DFT (PBE) gives BaMg$_{2}$P$_{2}$ in P-3m1 a computed smallest direct gap of 1.756 eV.
BLYP predicts that lead(II) titanate (PbTiO$_{3}$) in Amm2 has a formation energy per atom of -2.5 eV/atom. In the lab, PbTiO3 (macedonite, P4mm) shows a formation enthalpy of -1198.7 kJ/mol, or -2.4847 eV/atom (298.15 K).
DFT (PBEsol) gives ScNbGa$_{2}$ in P4/mmm a volume per atom of 17 Å³ per atom.
DFT (PBE) predicts that Se in Pm-3m has a density ρ of 5.799 g/cm^3, a mean nearest-neighbour (NN) spacing of 2.828 Å, a unit-cell edge length a of 2.828 Å and a ⟨d⟩ from the Se site to its 6 NNs of 2.828 Å. Measurements on Se (Pm-3m) find a = 2.97 Å (α'-Se cubic). Measurements on Se (grey, P3121) find a density of 4810 kg/m³.
RPBE predicts that rutile germanium(IV) oxide in P4$_{2}$/mnm ((001) in-plane biaxial strain of -2%) has a m$_{e}$* of 0.17 m₀.
DFT (PBEsol) predicts that BaSrHf2O6 in Fm-3m (+1.6% biaxial strain in the (110) plane) has a density ρ of 7.846 g/cm^3, a mean nearest-neighbour (NN) spacing of 2.238 Å, a minimum first-shell coordination distance d$_{min}$ of O of 2.069 Å, a d$_{max}$ from O to its first coordination shell of 2.096 Å and a relative change in the (110) interplanar spacing of -1.069 %.
vdW-DF-cx gives trisodium trithioarsenite (Na$_{3}$AsS$_{3}$) in R3c a volume per atom of 22 Å³ per atom. Experiment gives Na3AsS3 (P213) a volume of 22.45 Å³/atom (diffraction).
DFT (PBEsol) gives SnSiO$_{4}$ in P-42$_{1}$m (with the lattice vectors of SnGeO$_{4}$) a Debye characteristic temperature from elastic data of 645.5 K.
r2SCAN meta-GGA predicts that lead zirconate titanate 50/50 (Pb$_{2}$ZrTiO$_{6}$) in P4mm has a computed bandgap energy of 2.8 eV.
DFT (PBEsol) predicts that NbVSi$_{2}$ in Immm has a density ρ of 5.894 g/cm^3, a mean nearest-neighbour (NN) spacing of 2.508 Å, a unit-cell edge length a of 3.353 Å, a b-axis length of 4.431 Å, a c of 7.584 Å and a ⟨d⟩ from the Nb site to its 12 NNs of 2.744 Å.
DFT (PBEsol) predicts that Pb$_{2}$ZrSnO$_{6}$ in Amm2 has a density ρ of 8.503 g/cm^3, a mean nearest-neighbour (NN) spacing of 2.137 Å, a unit-cell edge length a of 4.127 Å, a b-axis length of 8.210 Å, a c of 8.303 Å and a ⟨d⟩ from the Sn site to its 5 NNs of 2.054 Å.
PBE+U predicts that LiMn$_{4}$Co$_{3}$O$_{12}$ in Im-3 has a magnetic moment per atom of 1.0 μB/atom.